DFT results

- Hg4TeS3 in P-43m, I replacing Te, 1 in every 4 substituted: r2SCAN unit cell dimension a 6.120 Å, ⟨dNN⟩ (dopant site, 4-fold coordination) 3.053 Å, relative variation of the volume per atom 1.334 %
- CrAgP2Se6 in C2: rev-vdW-DF2 mean interlayer spacing ⟨d⟩ 6.676 Å
- LiYCu4 intermetallic in F-43m, Ag replacing Cu, 1 in every 16 substituted: MACE-MPA-0 (machine-learned potential) substitutional energy 0.1 eV
- Ti8C5 in R-3m, neutral Ti interstitial, 26-atom cell: PBEsol max. displacement of host atoms 0.509 Å
- Hf3Ti5Si8 in Pm, Al substituting for Si (site 8 of 8), 6.25% Al: PBEsol unit cell dimension a 8.321 Å, b 3.680 Å, lattice constant c 8.365 Å, ⟨dNN⟩ (dopant site, 9-fold coordination) 2.651 Å, relative variation of the volume per atom 0.754 %
- CoAl2 intermetallic in P-3m1, neutral Al-on-Co antisite, calculated in a cell of 27 atoms: PBEsol average nearest-neighbor outward relaxation at the defect site 0.166 Å, max. displacement of host atoms 0.174 Å
- TaHfSe3Te in Pm: r2SCAN+D3(BJ) E_form -1.1 eV atom⁻¹
- zincblende boron nitride: PBE unit cell dimension a 3.622 Å, ρ 3.469 g/cm3, mean NN distance 1.568 Å, minimum nearest-neighbour distance 1.568 Å; vs measured: a = 3.615 Å (zincblende, 298 K), density = 3.45 g/cm³ (zincblende, 298 K)
- Zn2SSe in Cm: PBEsol unit cell dimension a 14.39 Å, b 3.878 Å, lattice constant c 9.256 Å
- corundum-type gallia, neutral Li interstitial, calculated in a cell of 40 atoms: LDA calculated widest band gap in the vicinity of the Fermi level 3.000 eV, calculated highest occupied to lowest unoccupied eigenvalue gap 0.000 eV; vs measured: undoped Ga2O3 (α, corundum, R-3c): band gap = 5.1 eV
- ScTaFeCo intermetallic in P4mm, (110)-oriented surface, 8.7 Å thin film: PBE E_surf 1.9 J/m2
- ZrVP in Pnma: PET-MAD-S 1.6 (machine-learned potential) cell volume per atom 15 Å³/atom; vs measured: volume = 15.39 Å³/atom (diffraction)
- Pd2Se2TeS in P21: PBEsol hole eff. mass (directional harmonic avg.) 0.817 m0
- Ge3Sn3N8 in P-6: PBEsol ρ 5.723 g/cm3, mean NN distance 1.904 Å, unit cell dimension a 8.415 Å, lattice constant c 3.246 Å, average nearest-neighbor distance around Sn (CN = 4) 2.026 Å
- titanium niobium silicide (TiNbSi4) in Amm2, (010)-oriented surface, 5.3 Å thin film: RPBE (remark: doubtful: it includes the strain energy of another functional's geometry) E_surf 1.7 J/m2
- Ti3CuAl2 intermetallic in P2/m: PBE magnetization M 0.1 μB/atom
- SnHfS2Se2 in P3m1, Fe replacing Sn, 1 in every 4 substituted: LDA (remark: doubtful: it includes the strain energy of another functional's geometry) substitutional energy 0.6 eV
- NaInW2O8 in P2, neutral O vacancy (site 4 of 4), 24-atom cell: HSE06+D3(BJ)-ATM calculated widest band gap in the vicinity of the Fermi level 3.001 eV, calculated highest occupied to lowest unoccupied eigenvalue gap 3.001 eV
- tantalum molybdenum selenide (TaMoSe4) in Cm, nanosheet, 2 layers thick: PBE+D3(BJ) density of states within about 0.2 eV of the Fermi energy 0.587 states/eV per atom
- gallium indium nitride (Ga5InN6) in R3, Zn replacing Ga (site 2 of 3), 20% Zn doping: r2SCAN (remark: doubtful) cell spin magnetic moment 0.136 Bohr magnetons, maximum local spin moment 0.031 Bohr magnetons
- Rb3CsBr2I2 in I4mm: PBEsol hole eff. mass (directional harmonic avg.) 1.098 m0, Voigt–Reuss–Hill shear modulus 7.95 GPa, VRH-averaged elastic modulus E 20.23 GPa, maximum phonon frequency at Γ (simulation cell) 86.96 1/cm, enthalpy of mixing ΔH_mix from the P4/mmm end members Cs2BrI and Rb2BrI 3.790 meV atom⁻¹, ν_VRH 0.273
- Pb4SeTe3 in P4/mmm: optB88-vdW (remark: doubtful: it includes the strain energy of another functional's geometry) E_form -0.4 eV atom⁻¹
- cobalt copper silicide (CoCuSi2) in Pmn21, (100)-oriented surface, 10.2 Å thin film: PBEsol calculated band-gap energy 0.0 eV
- CoCuAl2 intermetallic in P4/mmm: LDA calculated band-gap energy 0.0 eV